First-principles data

Q: What does DFT-PBEsol give for RuTi in Pm-3m (on the lattice of RuAl)?
A: The electron-phonon coupling constant λ is 0.140 and the electrons' mean free path at 300 K is 37.16 nm.

Q: What does r2SCANh give for half-Heusler hafnium nickel tin in F-43m?
A: The computed band gap is 0.81 eV.
As measured, it has a band gap of 0.49 eV (roughly, above 200 K, from the activation of conduction, on a single crystal).

Task: estimate the DFT (LDA) result for B1 lithium bromide.
Answer: volume 18.7 Å³ per atom
Measurements on LiBr (Fm-3m) find a volume of 20.81 Å³/atom (diffraction).

Q: What does DFT (LDA) give for A15 W3Si in Pm-3n?
A: The volume is 14.4 Å³ per atom.